DFT results

| Formula | Symmetry | System | Functional | Remark | Result | measured |
|---|---|---|---|---|---|---|
| (100)-oriented Ba3SnCl2 surface | #71 | t_film = 9.5 Å | MS-B86bl | - | density of electronic states g(E) within roughly 0.2 eV on either side of the Fermi level 0.163 states/eV per atom | - |
| (110)-oriented Sc2Cu2Sn surface | #65 | t_film = 3.9 Å | DFT (LDA) | doubtful: it includes the strain energy of another functional's geometry | surface formation energy 1.6 J m-2 | - |
| V (vanadium) | #229 | - | PET-OMAD-S (machine-learned potential) | - | volume 13 Å^3/atom | volume 13.73 Å³/atom (diffraction) |
| V5InC2 | #71 | - | DFT (PBEsol) | - | compression modulus 217 GPa | - |
| CeSn | P63/mmc | (10-10) surface, 15.1 Å film | DFT (r2SCAN) | - | density of electronic states g(E) within roughly 0.2 eV on either side of the Fermi level 2.388 states/eV per atom | - |
| CoGeTe | #61 | neutral V_Co defect, 24-atom supercell, elemental reference states | DFT (r2SCAN) | - | formation energy E_f 1.9 eV | - |
| BaZnSn2 | #15 | - | DFT (r2SCAN) | doubtful | density of electronic states g(E) within roughly 0.4 eV on either side of the Fermi level 0.270 states/eV per atom | - |
| HfSe3 | P21/m | Co substituting for Se (site 1 of 3), 1 in 24 | BEEF-vdW | doubtful: it includes the strain energy of another functional's geometry | substitution energy 1.7 eV | - |
| Fe5Co3Ni2 | C2/m | - | SCAN+rVV10 | doubtful: it includes the strain energy of another functional's geometry | enthalpy of formation -0.2 eV per atom | - |
| Mg2ZnSi | - | (010)-oriented film, thickness ≈ 8 Å, indices referred to the ordered cell, Cd substituted for the outermost Mg | DFT (PBEsol) | - | average distance from each atom to its closest neighbor 2.541 Å; geometric thickness (center to center of the outermost atoms) 6.352 Å; distance from a substituted site to the nearest host atom in the film 2.546 Å | - |
| TlNiGaF6 | P312 | - | DFT (r2SCAN) | - | unit cell dimension a 5.210 Å; unit cell dimension c 6.094 Å | - |
| MgCdZn4O6 | Pm | neutral O vacancy (site 4 of 6), 24-atom cell, from the pure elements | r2SCAN+D3(BJ)-ATM | - | formation energy E_f 2.8 eV | - |
| (11-20)-oriented BaLaNO surface | #160 | t_film = 5.7 Å | DFT (r2SCAN) | - | electron affinity (EA) 1.2 eV | - |
| (100)-oriented LaAu6 surface | #15 | t_film = 7.7 Å | DFT (r2SCAN) | - | surface formation energy 0.9 J m-2 | - |
| RuNiGe4 | Fmmm | neutral Ru vacancy, 24-atom cell | GAM | - | density of electronic states g(E) within roughly 0.4 eV on either side of the Fermi level 0.424 states/eV per atom | - |
| dehydroxylated pyrophyllite (Al2Si4O11) | #2 | - | rev-vdW-DF2 | doubtful | directional harmonic mean hole mass ⟨1/mh*⟩⁻¹ 4.040 m₀ | - |
| GaAl3N3Sb | - | neutral V_Al defect (site 3 of 3) in a sheet, supercell of 32 atoms | DFT (PBEsol) | - | density of electronic states g(E) within roughly 0.4 eV on either side of the Fermi level 0.289 states/eV per atom | - |
| (010)-oriented RbNa2Bi surface | #59 | t_film = 10.8 Å | DFT (r2SCAN) | - | electron affinity (EA) 2.3 eV | - |
| Ti2Mo2N3 | I4/mmm | neutral N vacancy (next to 4 Mo and 2 Ti), 35-atom cell, from the pure elements | r2SCAN+SOC | - | formation energy E_f 2.4 eV | - |
| BiTeO4 | #1 | I_Te defect (3-fold site), site fraction 1/8 | rev-vdW-DF2 | doubtful: it includes the strain energy of another functional's geometry | substitution energy 3.1 eV | - |
| NiRhF6 | #148 | - | optB88-vdW | - | maximum local spin moment 1.704 Bohr magnetons | - |
| CoNi2 | #15 | - | MACE-MPA-0 (machine-learned potential) | - | min. optical phonon freq. at Γ (imag. as negative) 132.8 cm-1 | - |
| ordered Fr2KI1.5Cl1.5 | #164 | - | SG4 | - | elastic tensor component C33 16.22 GPa; elastic tensor component C44 8.18 GPa; excess enthalpy over a mechanical mixture of P-3m1 Fr2KI3 and P-3m1 Fr2KCl3 11.96 meV/atom; polycrystalline Poisson's ratio ν (Hill average) 0.297; speed of sound (longitudinal, polycrystalline) 1.992 km/s; polycrystalline transverse sound velocity 1.070 km/s | - |
| (11-20)-oriented Li2TiN2 surface | #164 | t_film = 9.1 Å | DFT (LDA) | - | valence band maximum below the vacuum level 4.0 eV | - |
| ScSbSeTe2 | #12 | 2D sheet, 2-layer slab | r2SCAN+D3(BJ) | - | cleavage energy Ecl 0.3 J m-2 | - |
| (010)-oriented Nb5Mo surface | #65 | t_film = 13.7 Å | DFT (r2SCAN) | - | density of electronic states g(E) within roughly 0.2 eV on either side of the Fermi level 1.096 states/eV per atom | - |
| CuSO4 (copper(II) sulfate) | #11 | 2D sheet, 1-layer slab | HSE06+D3(BJ) | not the ground state; doubtful | electron effective mass m* 3.34 m₀ | - |
| InGa2BP4 | Pm | - | PET-OMAD-S (machine-learned potential) | - | volume 19 Å^3/atom | - |
| ScAlGe | P4/nmm | - | DFT (r2SCAN) | - | density of electronic states g(E) within roughly 0.4 eV on either side of the Fermi level 0.468 states/eV per atom | - |
| (110)-oriented Ti5Ru4Ga surface | #123 | t_film = 8.7 Å | DFT (PBEsol) | - | E_vac − EF 4.6 eV | - |
| Sc3ZrGa12 | #123 | neutral V_Sc defect (site 1 of 2), supercell of 32 atoms | hybrid DFT (HSE06) | - | density of electronic states g(E) within roughly 0.4 eV on either side of the Fermi level 0.335 states/eV per atom | - |
| CuIn5S4Se4 | #111 | neutral V_Se defect, 28-atom supercell, elemental reference states | DFT (r2SCAN) | - | formation energy E_f 2.0 eV | - |